DFT results

Ba2PtSi (R3m) by r2SCAN+rVV10 -> modulus of rigidity 6.5 GPa, Young's modulus 17.6 GPa, ν 0.34, calculated density 5.69 g/cm^3, bulk modulus under hydrostatic loading 17.4 GPa, universal anisotropy factor AU 16
defect chalcopyrite CdGa2Te4 (I-4) by r2SCAN+rVV10 -> modulus of rigidity 18.3 GPa, Young's modulus 46.5 GPa, ν 0.27, calculated density 5.66 g/cm^3, bulk modulus under hydrostatic loading 33.1 GPa, universal anisotropy factor AU 1.0; vs observed: density = 5.77 g/cm³ (defect chalcopyrite)
Li4FeRuO6 (C2) by r2SCAN+U -> modulus of rigidity 69.1 GPa, Young's modulus 171 GPa, ν 0.24, calculated density 4.35 g/cm^3, bulk modulus under hydrostatic loading 107 GPa, universal anisotropy factor AU 0.75
ZnO2 (Pa-3) by r2SCAN -> modulus of rigidity 71.8 GPa, Young's modulus 188 GPa, ν 0.31, calculated density 5.59 g/cm^3, bulk modulus under hydrostatic loading 164 GPa, universal anisotropy factor AU 0.00; vs observed: density = 5.6 g/cm³ (cubic, X-ray density, Z = 4); ZnO2 (Pa-3): bulk modulus = 174 GPa (nanostructure, compression to 36 GPa at room temperature)
Ti2MnGa (P4/mmm) by r2SCAN -> modulus of rigidity 42.7 GPa, Young's modulus 113 GPa, ν 0.32, calculated density 5.85 g/cm^3, bulk modulus under hydrostatic loading 103 GPa, universal anisotropy factor AU 7.1
Fe4PtAl5 (P4/mmm) by r2SCAN -> modulus of rigidity 79.4 GPa, Young's modulus 196 GPa, ν 0.23, calculated density 7.24 g/cm^3, bulk modulus under hydrostatic loading 118 GPa, universal anisotropy factor AU 1.6
Ti4SnC2As (P-6m2) by r2SCAN -> modulus of rigidity 110 GPa, Young's modulus 268 GPa, ν 0.22, calculated density 6.03 g/cm^3, bulk modulus under hydrostatic loading 161 GPa, universal anisotropy factor AU 0.03
TiPt7 (I4/mmm) by r2SCAN -> modulus of rigidity 85.2 GPa, Young's modulus 230 GPa, ν 0.35, calculated density 19.3 g/cm^3, bulk modulus under hydrostatic loading 260 GPa, universal anisotropy factor AU 0.41
YAg2GaS4 (P1) by r2SCAN -> modulus of rigidity 16.9 GPa, Young's modulus 45.3 GPa, ν 0.34, calculated density 4.64 g/cm^3, bulk modulus under hydrostatic loading 47.4 GPa, universal anisotropy factor AU 0.79
Mg7Si8O22F2 (Pnnm) by r2SCAN -> modulus of rigidity 54.8 GPa, Young's modulus 138 GPa, ν 0.26, calculated density 2.94 g/cm^3, bulk modulus under hydrostatic loading 90.0 GPa, universal anisotropy factor AU 0.54
La5Mg4Ga (P4/mmm) by r2SCAN -> modulus of rigidity 20.1 GPa, Young's modulus 51.1 GPa, ν 0.27, calculated density 4.67 g/cm^3, bulk modulus under hydrostatic loading 36.7 GPa, universal anisotropy factor AU 2.9
NbNi2Cu (Pmmn) by r2SCAN -> modulus of rigidity 68.3 GPa, Young's modulus 185 GPa, ν 0.36, calculated density 9.18 g/cm^3, bulk modulus under hydrostatic loading 213 GPa, universal anisotropy factor AU 0.93
Ni21Zn2B20 (I4/mmm) by r2SCAN -> modulus of rigidity 102 GPa, Young's modulus 270 GPa, ν 0.32, calculated density 7.28 g/cm^3, bulk modulus under hydrostatic loading 255 GPa, universal anisotropy factor AU 0.09
Mg3ZrRh2 (Amm2) by r2SCAN -> modulus of rigidity 45.4 GPa, Young's modulus 114 GPa, ν 0.26, calculated density 5.70 g/cm^3, bulk modulus under hydrostatic loading 74.1 GPa, universal anisotropy factor AU 2.0
Ti4SnN2Se (P-6m2) by r2SCAN -> modulus of rigidity 96.8 GPa, Young's modulus 241 GPa, ν 0.25, calculated density 6.26 g/cm^3, bulk modulus under hydrostatic loading 159 GPa, universal anisotropy factor AU 0.02
Ag4AuGa (Amm2) by r2SCAN -> modulus of rigidity 25.4 GPa, Young's modulus 70.5 GPa, ν 0.39, calculated density 11.3 g/cm^3, bulk modulus under hydrostatic loading 107 GPa, universal anisotropy factor AU 0.75
AlPS4 (P21/c) by r2SCAN+rVV10 -> modulus of rigidity 9.0 GPa, Young's modulus 22.8 GPa, ν 0.27, calculated density 2.23 g/cm^3, bulk modulus under hydrostatic loading 15.7 GPa, universal anisotropy factor AU 5.6
Sc9HfZr2 (P4/mmm) by r2SCAN -> modulus of rigidity 28.5 GPa, Young's modulus 74.1 GPa, ν 0.30, calculated density 4.39 g/cm^3, bulk modulus under hydrostatic loading 62.3 GPa, universal anisotropy factor AU 1.0
Sc3CoRu2Sn3 (P-62m) by r2SCAN -> modulus of rigidity 52.6 GPa, Young's modulus 139 GPa, ν 0.32, calculated density 7.67 g/cm^3, bulk modulus under hydrostatic loading 126 GPa, universal anisotropy factor AU 0.26
Cs2SeCl6 (Fm-3m) by r2SCAN+rVV10 -> modulus of rigidity 9.1 GPa, Young's modulus 22.9 GPa, ν 0.26, calculated density 3.48 g/cm^3, bulk modulus under hydrostatic loading 16.0 GPa, universal anisotropy factor AU 0.38
Zr4Os2C (Fd-3m) by r2SCAN -> modulus of rigidity 84.9 GPa, Young's modulus 222 GPa, ν 0.31, calculated density 10.4 g/cm^3, bulk modulus under hydrostatic loading 194 GPa, universal anisotropy factor AU 0.01
Ta3MnB7 (Cmcm) by r2SCAN -> modulus of rigidity 223 GPa, Young's modulus 541 GPa, ν 0.21, calculated density 11.3 g/cm^3, bulk modulus under hydrostatic loading 313 GPa, universal anisotropy factor AU 0.01
HfTi2Ni4Sb4 (I-42m) by r2SCAN -> modulus of rigidity 69.0 GPa, Young's modulus 175 GPa, ν 0.27, calculated density 8.00 g/cm^3, bulk modulus under hydrostatic loading 124 GPa, universal anisotropy factor AU 0.01
V2FeB2 (P4/mbm) by r2SCAN -> modulus of rigidity 202 GPa, Young's modulus 482 GPa, ν 0.19, calculated density 6.35 g/cm^3, bulk modulus under hydrostatic loading 262 GPa, universal anisotropy factor AU 0.35
Y4AgSe3 (Cmmm) by r2SCAN -> modulus of rigidity 32.8 GPa, Young's modulus 85.7 GPa, ν 0.31, calculated density 5.91 g/cm^3, bulk modulus under hydrostatic loading 73.6 GPa, universal anisotropy factor AU 2.1
InPSeS3 (P1) by r2SCAN+rVV10 -> modulus of rigidity 13.8 GPa, Young's modulus 35.1 GPa, ν 0.27, calculated density 3.55 g/cm^3, bulk modulus under hydrostatic loading 25.0 GPa, universal anisotropy factor AU 2.2
Cr4SiSe8 (F-43m) by r2SCAN -> modulus of rigidity 29.9 GPa, Young's modulus 76.1 GPa, ν 0.27, calculated density 5.10 g/cm^3, bulk modulus under hydrostatic loading 55.9 GPa, universal anisotropy factor AU 0.09
Ba3SrY8Cu4O20 (Pm) by r2SCAN -> modulus of rigidity 68.6 GPa, Young's modulus 176 GPa, ν 0.28, calculated density 6.07 g/cm^3, bulk modulus under hydrostatic loading 131 GPa, universal anisotropy factor AU 0.43
Sr2ZnSbP (Cmc21) by r2SCAN+rVV10 -> modulus of rigidity 29.4 GPa, Young's modulus 71.8 GPa, ν 0.22, calculated density 4.54 g/cm^3, bulk modulus under hydrostatic loading 41.5 GPa, universal anisotropy factor AU 0.21
Cu6MnTaS8 (P-4m2) by r2SCAN -> modulus of rigidity 25.4 GPa, Young's modulus 63.7 GPa, ν 0.25, calculated density 4.49 g/cm^3, bulk modulus under hydrostatic loading 43.2 GPa, universal anisotropy factor AU 0.49
Ca2Pt5P2 (P4/mmm) by r2SCAN -> modulus of rigidity 54.5 GPa, Young's modulus 145 GPa, ν 0.34, calculated density 12.4 g/cm^3, bulk modulus under hydrostatic loading 145 GPa, universal anisotropy factor AU 0.56
Y2PdN2 (I4/mmm) by r2SCAN -> modulus of rigidity 85.2 GPa, Young's modulus 215 GPa, ν 0.26, calculated density 6.87 g/cm^3, bulk modulus under hydrostatic loading 152 GPa, universal anisotropy factor AU 0.72